DFT results

We ran PBE+D3(BJ) on SbBiSe2Te (R3m, #160) and found that its volume is 29 Å³/atom. We ran revTPSS on AlCoCu2 (P3m1, #156) (using the Ir2CoAl cell parameters) and found that its density of states within about 0.2 eV of the Fermi level is 0.516 states/eV per atom, its mean Fermi velocity is 4.273 10⁵ m/s and its spin polarisation near the Fermi level is -18.48 %. When Ti2ScKO6 (P4/mmm, #123) is calculated with r²SCAN (remark: doubtful), the mean electron mass is 0.62 m_e. When Zn2Na2CSe (P4mm, #99) is calculated with r²SCAN (remark: doubtful: it includes the strain energy of another functional's geometry), the energy of formation is -0.1 eV/atom. We ran GGA-PBEsol on AlBiSc2O6 (P-6m2, #187) and found that its hole mass (harmonic mean over directions) is 0.904 m_e. When VHfN2 (P4/mmm, #123) (ISPIN = 1) is calculated with DFT-LDA, the density of states within about 0.4 eV of the Fermi level is 0.726 states/eV per atom. We ran GGA-PBE on MnSbSe2I (C2/m, #12) (+3% (001) biaxial strain) and found that its net moment is 1.0 μB/atom. We ran SevenNet-l3i5 (machine-learned potential) on RuSTe (Cm, #8) (-2% (001) biaxial strain) and found that its energy relative to the unstrained cell is 5.113 meV/atom and its mean in-plane stress, positive in tension is -1.918 GPa. We ran r²SCAN on NaCl-type SnTe (P = 1.5 GPa) and found that its melting point is 1018 K. Measurements on SnTe (Fm-3m) at ambient pressure find a melting point of 806 °C. When NbTaNa2O6 (C2, #5) is calculated with r²SCAN, the mean distance from the Na site to its 4 nearest neighbours is 2.319 Å. We ran PBE+D3 on In4PAs3 (R3m) (at 1 GPa) and found that its theoretical band gap is 0.0 eV. When CrPtO2 (C2/m, #12) is calculated with r²SCAN, the net moment is 0.0 μB/atom. We ran GGA-PBE on NbZrBa2O6 (P4/mmm, #123) (-1.5% uniaxial deformation along [001]) and found that its density of states within about 0.2 eV of the Fermi level is 0.226 states/eV per atom, its energy relative to the unstrained cell is 2.831 meV/atom and its uniaxial stress, positive in tension is -4.079 GPa. We ran SevenNet-l3i5 (machine-learned potential) on Zn2MgO3 (C2, #5) and found that its volume is 12 Å³/atom. We ran GW (G0W0 from PBE) on rock-salt PbSe and found that its theoretical smallest direct gap is 0.776 eV. Measurements on PbSe (Fm-3m) find a smallest direct gap of 0.29 eV (rocksalt, 300 K). When ordered InTe0.5S0.5 (Fmmm, #69) (+1% biaxial strain in (001), no Poisson relaxation) is calculated with r²SCAN, the theoretical smallest direct gap is 0.247 eV. When ordered CdS0.5Se0.5 (Cm, #8) is calculated with DFT-LDA, the mean electron mass is 0.07 m_e. When Au2Rb2I5Cl (Cm, #8) (-3% biaxial strain in (100), no Poisson relaxation) is calculated with r²SCAN (remark: doubtful: the result may have an error that comes from the set-up or the analysis), the mean electron mass is 0.16 m_e. When cubic ZrCoF6 (Fm-3m, #225) is calculated with r²SCAN, the volume is 16 Å³/atom. When ZrCoF6 (Fm-3m) is measured, the volume is 15.93 Å³/atom (diffraction). We ran GGA-PBE on ordered AlAs0.5Sb0.5 (R3m, #160) and found that its volume is 27 Å³/atom. When Ga3Al4As7 (R3m) (R3m order with 29% unlike pairs) is calculated with PBE+D3(BJ), the mean electron mass is 0.06 m_e. We ran MACE-MPA-0 (machine-learned potential) on Ca3Ce3CdPb (R-3m) and found that its volume is 31 Å³/atom. We ran r²SCAN on marcasite FeS2 (+1% (001) biaxial strain) and found that its theoretical band gap is 1.2 eV. We ran r²SCAN on SnMnCu2O4 (Pmn21, #31) and found that its net moment is 0.6 μB/atom. When Nb is calculated with GGA-PBE, the volume is 18 Å³/atom. Experiment gives it a volume of 18.56 Å³/atom (diffraction). When Nb8N5 (Cmmm, #65) is calculated with optB86b-vdW, the density of states within about 0.4 eV of the Fermi level is 0.541 states/eV per atom. When SrLi2SiO4 (P3121, #152) is calculated with GGA-PBEsol, the theoretical band gap is 4.7 eV. We ran GGA-PBE on Ga5P2As3 (I-4m2) (-1% uniaxial strain along [100]) and found that its lattice constant c is 28.34 Å, its density is 4.710 g/cm³, its mean distance to the nearest neighbour is 2.432 Å, its shortest distance from Ga to its first shell of neighbours is 2.400 Å, its longest distance from Ga to its first shell of neighbours is 2.471 Å and its mean transverse strain is 0.211 %. We ran SevenNet-l3i5 (machine-learned potential) on AsNbO4 (Cmmm, #65) and found that its bulk modulus is 139 GPa. When CrSBr (Pmmn, #59) is calculated with rVV10, the lattice constant a is 3.571 Å, the lattice constant b is 4.773 Å, the lattice constant c is 7.928 Å, the density is 4.029 g/cm³ and the mean distance to the nearest neighbour is 2.452 Å. In the lab, it shows a = 3.511, b = 4.746, c = 7.916 Å (orthorhombic layered, 10 K, quoted from earlier measurement, on the paper's own axes) and a density of 4.099 g/cm³ (single crystal, 294 K, X-ray density, single-crystal X-ray diffraction). We ran r²SCAN on GeSn2 (P-3m1, #164) (P = 1.5 GPa) and found that its volume is 30 Å³/atom. When MnS (Cmc21, #36) is calculated with revPBE, the theoretical band gap is 1.6 eV.